First-principles data

formula  space group  case  functional  remark  electron work function [eV]  expt.
trigonal GaO3Sc  P3m1  atomically thin sheet, 2 layers thick  r²SCAN+rVV10  doubtful  4.23  -
IrCoAl2  Fm-3m  (110) surface, 4.1 Å film  RPBE  -  4.61  -
orthorhombic Si4TaTi(010)  Amm2  7.1 Å thick film  r²SCAN+SOC  -  4.72  -
tetragonal ordered Hf0.5Zr0.5N(001)  I4_1/amd  6.8 Å thick film  vdW-DF-cx  -  2.13  -
monoclinic ordered Sb2Se0.5Te2.5(010)  Cm  6.3 Å thick film  PBE+D3(BJ)  -  4.26  -
MoSi2-type Au2Al  I4/mmm  (001) surface, 4.4 Å film  DFT (r2SCAN)  -  4.68  -
CaGe  -  (001) film, about 8 Å thick, with La for the outermost Ca  DFT (r2SCAN)  -  2.50  -
hexagonal close-packed lutetium(0001)  -  21.9 Å thick film  DFT (r2SCAN)  -  3.47  Lu (P63/mmc): work function 3.3 eV (experimental value quoted from Michaelson's 1977 compilation)